Simulation summary

formula  symmetry  case  method  remark  result  measured
TaAu3Se4  P-43m  -  r²SCAN  -  average nearest-neighbor distance 2.534 Å; a 6.079 Å; mean bond length between the Se site and its 4 nearest neighbours 2.568 Å  -
BiLaRa2O6  R-3  -  optB88-vdW  -  theoretical minimum direct band gap 1.969 eV  -
ReHfSi  P-62m  fixed TaReSi cell  LDA  -  electronic DOS in a window of about ±0.2 eV centered on the Fermi energy 0.256 states/eV per atom  -
Zn2SCl2  P-3m1  -  LDA  -  theoretical E_gap 1.27 eV  -
AuLa2Si  Amm2  -  HISS+SOC  -  electronic DOS in a window of about ±0.2 eV centered on the Fermi energy 0.655 states/eV per atom; avg. Fermi velocity v_F 3.028 10⁵ m/s  -
hexagonal MnCoGe  P63/mmc  +1.5% uniaxial strain along [11-20]  r²SCAN  -  electronic DOS in a window of about ±0.2 eV centered on the Fermi energy 0.389 states/eV per atom; spin polarization ratio near the Fermi energy 0.23 %; largest local magnetic moment (spin contribution) 3.668 Bohr magnetons; energy difference ΔE with respect to the unstrained lattice 1.801 meV atom⁻¹; σ (uniaxial, tension positive) 3.152 GPa  MnCoGe (hexagonal Ni2In-type, P63/mmc): ordered moment 2.4 μB (for Mn, NMR)
NiTiTa2  P4mm  -  mBEEF  -  volume per atom 15.4 Å^3/atom  -
Ca5TeSe4  Immm  -  PBEsol+D3(BJ)  doubtful  electron effective mass 0.40 mₑ  -
BeTe  F-43m  -0.5% uniaxial strain along [001]  DD-RSH-CAM  -  theoretical minimum direct band gap 4.616 eV  unstrained BeTe (F-43m): smallest direct gap 4.1 eV (298 K)
PbZn2GeP4  I-4  -  HSE  -  volume per atom 21.9 Å^3/atom  -
NbMoSeTe3  P3m1  +1.5% biaxial strain in the (0001) plane  r2SCAN+rVV10  -  spin polarization ratio near the Fermi energy -55.78 %; largest local magnetic moment (spin contribution) 0.598 Bohr magnetons; energy difference ΔE with respect to the unstrained lattice 5.428 meV atom⁻¹; mean in-plane stress (negative in compression) 2.204 GPa  -
MoTiGe2Si2  Amm2  -  GGA-PBEsol  -  volume per atom 14.3 Å^3/atom  -
AlHg2LiSe4  I-4  ε_biax = +1% in the (110) plane  r²SCAN  without LO-TO splitting  highest-frequency Γ mode without LO–TO splitting 358 cm⁻¹  -
Si2GeSn  Fmm2  +1.5% uniaxial deformation along [001], cell otherwise fixed  PET-OMat-S (machine-learned potential)  -  energy difference ΔE with respect to the unstrained lattice 1.579 meV atom⁻¹; σ (uniaxial, tension positive) 1.387 GPa  -
Sn4CuPd2  R-3m  under an applied pressure of 1 GPa  BEEF-vdW  -  volume per atom 21.9 Å^3/atom  -
Sr3Sc2O6  I4/mmm  +2.4% biaxial strain in the (001) plane  r²SCAN  doubtful: two programs disagree under PBEsol  energy difference ΔE with respect to the unstrained lattice 12.50 meV atom⁻¹  -